At the SCAN level, the Ge₄Si₃C (010) surface in Cm (9.4 Å slab) (remark: doubtful: it includes the strain energy of another functional's geometry) shows a surface energy of 0.98 J/m².
At the DFT-r2SCAN level, rock-salt ScC shows a lattice constant a of 4.678 Å.
At the PET-MAD-S 1.6 (machine-learned potential) level, NbRu3Al2 in P-3m1 shows a bulk modulus of 211 GPa.
According to DFT-r2SCAN, In₄Al₂B₂Sb₃As₅ in Amm2 has an energy of mixing from In2AlBSb4 and In2AlBAs4 in the Pmm2 structure of 5.750 meV/atom.
According to PBE+D3(BJ), neutral antisite Al on the In sublattice (Al_In) in InGaAl₂N₄ in P4̄2m (32-atom cell, μi = μi(pure element)) (remark: doubtful: it includes the strain energy of another functional's geometry) has a defect formation energy of -3.14 eV.
At the PET-OMat-S (machine-learned potential) level, CaFe₂PAs in I4mm (remark: without LO-TO splitting) shows a top optical phonon of 400 cm⁻¹.
According to PET-OMat-S (machine-learned potential), a Cd-for-Ag substitution (Cd_Ag) in Mg₂AgZn in Fm3̄m (1/8 substitution) has a substitution energy of 0.41 eV.
At the DFT-PBE level, a neutral vacant Al site (Va_Al) (next to 6 Al, 2 Cu, 2 Mo and 2 W) in WMoCuAl₅ in P4/mmm (calculated in a cell of 32 atoms) shows a density of states within about 0.4 eV of the Fermi level of 0.356 states/eV per atom.
At the DFT-PBE level, the o-HfO₂ (100) surface in Pca2₁ (7.9 Å slab) shows an electron affinity of 2.88 eV. Experiment gives HfO2 (phase not stated) an electron affinity of 2.5 eV.
According to DFT-PBEsol, the rock-salt LaSb (001) surface in Fm3̄m (12.9 Å slab) has a surface energy of 0.58 J/m².
According to DFT-PBE, P substituting for O (site 2 of 2) in SnO2 in Cmmm (under -2.4% of biaxial strain in the (110) plane, 25% P) has a lattice constant a of 6.688 Å, a lattice constant b of 8.850 Å, a lattice constant c of 3.165 Å, a mean distance from the doped site to its 3 nearest neighbours of 2.675 Å and a change in volume per atom of 27.36 %.
According to rev-vdW-DF2, a sheet of Ge2SSe in Pm (1 layer) has an ionization potential of 4.80 eV. As measured, Ge2SSe (alloy, Pnma) has an ionisation energy of 5.6 eV (XPS).
At the DFT-PBEsol level, GaYO₃ in R3̄c shows a computed band gap of 4.04 eV.
At the PET-OMat-S (machine-learned potential) level, GeSi4 in C2/m shows a volume of 21.0 Å³ per atom.
According to SevenNet-0+D3(BJ) (machine-learned potential), I substituting for Se (next to 3 Bi) in MnBi2Se2Te2 in P1 (1 in 8) has a substitution energy of -0.23 eV.
According to DFT-PBEsol, the (11-20) surface of Al2B3As5 in R3m (3.6 Å film) has a mean distance to the nearest neighbour of 2.068 Å, a distance between the film's outermost nuclei of 2.786 Å and a shortest distance between two atoms of 1.965 Å.
According to PBE+D3, a Se-for-Sb substitution (Se_Sb) in Al₄P₂AsSb in R3m (1/4 substitution) (remark: doubtful) has a net spin moment of the cell of 0.000 μB and a largest spin moment on one atom of 0.000 μB.
At the DFT (LDA) level, a Zr-for-Ti substitution (Zr_Ti) (site 1 of 2) in LiTi₃S₆ in P3̄m1 (1/12 substitution) shows a density of states within about 0.4 eV of the Fermi level of 0.357 states/eV per atom.
At the Stillinger-Weber (force field) level, Hg₂Zn₂Se₂TeS in R3m (remark: doubtful: the cell and its end members may not have kept one structure) shows an energy of mixing from HgZnSeTe and HgZnSeS in the R3m structure of 17.05 meV/atom.
According to DFT-r2SCAN, the Ag₂In₅ (100) surface in C2/m (5.0 Å slab) has a surface energy of 0.51 J/m².
At the DFT-PBEsol level, a substitutional Sn impurity (Sn_Tl) in hcp Tl (1/36 substitution) shows a lattice constant a of 3.478 Å, a lattice constant c of 5.469 Å, a mean distance from the doped site to its 12 nearest neighbours of 3.412 Å and a change in volume per atom of -0.296 %.
At the HSE06@PBE level, Na3Y3Se5S in Cm shows a computed band gap of 2.90 eV.
At the DFT-r2SCAN level, the HfZrN₂ (101̄0) surface in R3̄m (3.7 Å slab) shows a work function of 3.58 eV.
According to PW91, HfZrTiCN2 in Amm2 (remark: doubtful: the k-mesh, or the interpolation on it, may be too coarse) has a density of states within about 0.4 eV of the Fermi level of 0.303 states/eV per atom.